Simulation summary

formula & symmetry & case & experimental value & method & remark & result \\
\hline
Nb1 Sb2 Ta1 & Imm2, orthorhombic & - & - & DFT (PBEsol) & - & bulk modulus B 143 GPa \\
HgCd3S3Se & P3m1 & - & - & PET-OMat-S+D3(BJ) (machine-learned potential) & - & volume per atom 26.2 Å3/atom \\
Br1 P1 Pb1 Zr1 & - & 2D slab & - & DFT (PBE) & - & WF 4.17 eV \\
Ag1 Cu2 Ni3 Sn2 & Cmmm, orthorhombic & - & - & r2SCAN meta-GGA & - & DOS near E$_F$ (about ±0.4 eV) 0.487 states/eV per atom \\
Pt1 S2 & - & 2D slab & - & HSE06 hybrid DFT & - & CBM depth below vacuum 4.42 eV \\
SnSe & - & sheet, on the lattice of GeSe & - & DFT (PBEsol) & - & frequency of the lowest Γ-point optical mode (negative values denote imaginary frequencies) 29.66 cm-1 \\
Al1 Ga3 N3 P1 & P3m1, trigonal & biaxially strained by +1.5% in the (0001) plane & - & DFT (PBE) & - & ε$_{zz}$ (z normal to the (0001) plane) -0.721 % \\
Lu2ScAlO6 & R-3 & - & - & SevenNet-l3i5 (machine-learned potential) & - & E$_f$ -3.39 eV atom⁻¹ \\
Bi1 Ni1 O3 & R3c, rhombohedral & spin-restricted & - & DFT (PBE) & - & total energy relative to the FM-initialised calculation 16.85 meV per Ni atom \\
Br1 Cl1 Li2 & P3m1, trigonal & biaxially strained by +2% in the (0001) plane & - & B3LYP & - & theoretical E$_g$ (direct) 6.857 eV \\
FePtPd2Ni4 & P4mm & - & - & DFT-LDA & - & DOS near E$_F$ (about ±0.2 eV) 1.325 states/eV per atom; DOS spin polarization near E$_F$ -49.81 %; largest single-site spin moment (m$_{max}$) 2.905 μ_B \\
Ni2 Pd1 Pt1 Si4 & Pm, monoclinic & biaxially strained by +1% in the (010) plane & - & DFT-LDA & - & distance from Pd to its farthest first-shell neighbor 2.847 Å; ε$_{zz}$ (z normal to the (010) plane) -1.283 % \\
CuBaF3 & Pm-3m & - & - & SevenNet-0 (machine-learned potential) & without LO-TO splitting & top zone-centre optical mode 378 cm-1 \\
CdZnS2 & P3m1 & - & - & r2SCAN meta-GGA & doubtful: it includes the strain energy of another functional's geometry & energy difference ΔE with respect to the R3m phase 0.29 meV/atom \\
Ge1 Se1 & - & 2D slab, in-plane strain: +0.8%, biaxial & - & DFT (PBEsol) & - & CBM depth below vacuum 3.49 eV \\
anti-K2NiF4-type Ca$_4$Sb$_2$O & - & - & volume = 25.53 Å³/atom (diffraction) & SevenNet-l3i5 (machine-learned potential) & - & volume per atom 25.9 Å3/atom \\
Ga1 In1 N2 & P4/mmm, tetragonal & - & - & MACE-MPA-0 (machine-learned potential) & - & bulk modulus B 184 GPa \\
delta-HfN & - & biaxially strained by +1.5% in the (001) plane & unstrained HfN (Fm-3m): band gap = 0 eV (a metal, no gap) & SCAN & - & theoretical energy gap 0.00 eV \\
Ba3 Cr2 Mn1 O9 & C2, monoclinic & - & - & PBE+U & - & largest single-site spin moment (m$_{max}$) 3.050 μ_B \\
Mn2 O7 Y2 & Fd$\bar{3}$m, cubic & uniaxial [001] strain of -0.75% & unstrained Mn2 O7 Y2 (Fd-3m): volume = 11.06 Å³/atom (298 K, diffraction) & PET-OMat-S+D3(BJ) (machine-learned potential) & - & volume per atom 11.2 Å3/atom \\
Re2 S1 Se3 & P3m1, trigonal & - & - & rev-vdW-DF2 & doubtful: it includes the strain energy of another functional's geometry & E$_f$ -0.14 eV atom⁻¹ \\
Ca1 H4 Pb1 & P$\bar{6}$m2, hexagonal & - & - & DFT-LDA & - & theoretical energy gap 0.00 eV \\
Bi1 In1 Sr1 & P6$_3$/mmc, hexagonal & - & - & revTPSS & - & DOS near E$_F$ (about ±0.2 eV) 0.501 states/eV per atom \\
wurtzite AlN & P6$_3$mc, hexagonal & biaxially strained by -2.4% in the (10$\bar{1}$0) plane & unstrained AlN (P63mc): electronic permittivity = 4.6 & DFT (PBEsol) & - & frequency of the lowest Γ-point optical mode (negative values denote imaginary frequencies) 233.8 cm-1; average electronic part of the relative permittivity 4.524 \\
C1 Ge4 Sn1 & P2$_1$, monoclinic & - & - & MACE-MPA-0 (machine-learned potential) & - & E$_f$ 0.31 eV atom⁻¹ \\
Ba1 O6 Sr1 Zr2 & P4/mmm, tetragonal & - & - & r2SCAN meta-GGA & doubtful: it includes the strain energy of another functional's geometry & E$_f$ -3.61 eV atom⁻¹ \\
As3 Ga5 In1 P3 & P3m1, trigonal & - & - & PET-OMat-S+D3(BJ) (machine-learned potential) & - & Voigt–Reuss–Hill shear modulus 39.02 GPa; E$_{VRH}$ 98.61 GPa; second-order elastic constant C$_{11}$ 127.6 GPa; second-order elastic constant C$_{12}$ 43.22 GPa; second-order elastic constant C$_{13}$ 35.13 GPa; second-order elastic constant C$_{33}$ 143.4 GPa \\
As8 Hf3 Si3 & C2, monoclinic & - & - & PET-OMat-S+D3(BJ) (machine-learned potential) & - & frequency of the lowest Γ-point optical mode (negative values denote imaginary frequencies) 40.46 cm-1 \\
As1 In5 P4 & R3m, rhombohedral & biaxially strained by -3% in the (0001) plane & - & DFT (PBE) & - & unit-cell edge length a 4.118 Å; length of lattice vector c 52.91 Å; density ρ 4.955 g/cc; average nearest-neighbor distance ⟨d$_{NN}$⟩ 2.554 Å; min. In–1NN distance 2.546 Å; distance from In to its farthest first-shell neighbor 2.659 Å \\
Bi1 Co1 Na1 O4 & P4$_3$22, tetragonal & - & - & PBE+U & - & unit-cell edge length a 6.457 Å; length of lattice vector c 9.057 Å \\
Al5 As6 Ga2 In1 P2 & Pm, monoclinic & - & - & RPBE & - & theoretical energy gap 1.37 eV \\
Mg4Zn3O7 & R-3m & +2.4% biaxial strain in the (0001) plane & - & DFT (PBE) & - & m$_h$* (harmonic average over directions) 1.359 m_e; E$_{strain}$ 11.45 meV/atom; average in-plane stress (tensile positive) 7.465 GPa \\